[CAM-B3LYP] rhombohedral SbI3, r2SCAN+rVV10 optimized structure: theoretical E_gap = 4.96 eV; vs experiment: band gap 2.2 eV
[HSE06+D3] tetragonal Ge3 Ru2 (P-4c2, tetragonal): volume = 14.5 Å³/atom; vs experiment: volume 14.76 Å³/atom (diffraction)
[BEEF-vdW] MoPt (Pmma): ΔH_f = -0.29 eV per atom
[AM05] pyrite-type PtAs2: rigidity modulus μ of the isotropic aggregate = 92.5 GPa, Young's modulus (isotropic average) = 231 GPa, Poisson's ratio of a randomly oriented polycrystal = 0.251, c11 = 325 GPa, c12 = 69.4 GPa, c13 = 69.4 GPa
[MS2] Cs2CrO4 (Pnma): lattice constant a = 8.469 angstrom, unit-cell parameter b = 6.296 angstrom, lattice parameter c = 11.240 angstrom; vs experiment: a = 8.363, b = 6.226, c = 11.135 Å (diffraction, on the paper's own axes)
[r2SCAN] tetragonal In3 Ru1 (P4_2/mnm, tetragonal): ΔH_f = -0.24 eV per atom
[HSE06] CaB6 (Pm-3m): ΔH_f = -0.43 eV per atom; vs experiment: formation enthalpy -28.6 kcal/mol (298 K)
[PBE] SrB4O7 (Pmn21): volume = 8.6 Å³/atom; vs experiment: volume 8.37 Å³/atom (diffraction)
[revPBE+D3] chalcostibite CuSbS2 (Pnma, orthorhombic): NAC-corrected ω_max at Γ = 364 1/cm
[LAK] rhombohedral Co3 Lu1 (R-3m, rhombohedral): lattice constant a = 5.130 angstrom, lattice parameter c = 24.033 angstrom; vs experiment: a = 4.955, c = 24.101 Å (PuNi3 type, X-ray diffraction)
[BEEF-vdW] β-KBiSe2: ΔH_f = -0.82 eV per atom
[r²SCANh] tetragonal Mn1 O4 Pb2 (P-42_1c, tetragonal), after r2SCAN+U structural relaxation: theoretical E_gap = 2.42 eV